Calculated properties

| compound | system | lab value | functional | result |
|---|---|---|---|---|
| rhombohedral tungsten disulphide | two-dimensional crystal, 1L | WS2 (R3m): optical gap 2.0 eV (nanostructure, 1 layer, 295 K, photoluminescence) | HSE06@PBE | calculated energy band gap 2.42 eV |
| A-type yttria | - | - | r²SCAN | lattice parameter a 3.656 Å; cell length c 5.848 Å |